Calculated properties

With HSE, we obtain for molybdenite (molybdenum disulfide) (P63/mmc) a high-frequency dielectric constant of 11.3, an optical refractive index of 3.36, a n_max − n_min of 1.483, an optical reflectivity at photon energies below Eg of 0.293 and an electronic polarisability of 10.1 Å³ per formula unit. In experiments on MoS2 (P63/mmc), the electronic permittivity is 15.2 (2H, in the basal plane, 298 K, Lorentz oscillator reflectance fit), the refractive index is 4.7 (hexagonal, at 589 nm, single value for anisotropic crystal) and the size of the birefringence is 1.34 (layered, uniaxial, at 1550 nm, optically negative, spectroscopic ellipsometry).

With r2SCAN and r2SCAN+rVV10, we obtain for Cu2MgGeTe4 (I-42m) a high-frequency dielectric constant of 12.4, an ionic contribution to the dielectric constant of 1.50, an optical refractive index of 3.52, a n_max − n_min of 0.317, an optical reflectivity at photon energies below Eg of 0.311 and an electronic polarisability of 42.4 Å³ per formula unit.

Calculations on MgCd2Te3 (Cc) with HSE yield a high-frequency dielectric constant of 6.22, an optical refractive index of 2.49, a n_max − n_min of 0.004, an optical reflectivity at photon energies below Eg of 0.183 and an electronic polarisability of 31.1 Å³ per formula unit.

Calculations on InCrTeO6 (P-31c) with r2SCAN+U and HSE06 yield a high-frequency dielectric constant of 4.13, an ionic contribution to the dielectric constant of 6.57, an optical refractive index of 2.03, a n_max − n_min of 0.170, an optical reflectivity at photon energies below Eg of 0.116 and an electronic polarisability of 12.6 Å³ per formula unit.

Calculations on Mg2AuInSe4 (I-42m) with r2SCAN and r2SCAN+rVV10 (remark: has imaginary modes) yield a high-frequency dielectric constant of 6.63, an optical refractive index of 2.57, a n_max − n_min of 0.124, an optical reflectivity at photon energies below Eg of 0.194, an electronic polarisability of 33.1 Å³ per formula unit and a highest polar LO phonon frequency of 316 cm⁻¹.

Calculations on CaAgF6 (P-1) with r2SCAN and HSE06 yield a high-frequency dielectric constant of 3.99, an ionic contribution to the dielectric constant of 5.16, an optical refractive index of 2.00, a n_max − n_min of 0.878, an optical reflectivity at photon energies below Eg of 0.111 and an electronic polarisability of 13.2 Å³ per formula unit.

With PBEsol+U, we obtain for Cs2Pd3USe6 (Fmmm) a high-frequency dielectric constant of 7.63, an ionic contribution to the dielectric constant of 6.28, an optical refractive index of 2.76, a n_max − n_min of 0.695, an optical reflectivity at photon energies below Eg of 0.219 and an electronic polarisability of 56.6 Å³ per formula unit.

With HSE, we obtain for Sr2GaIrO6 (C2/m) a high-frequency dielectric constant of 5.63, an optical refractive index of 2.37, a n_max − n_min of 0.025, an optical reflectivity at photon energies below Eg of 0.166 and an electronic polarisability of 17.3 Å³ per formula unit.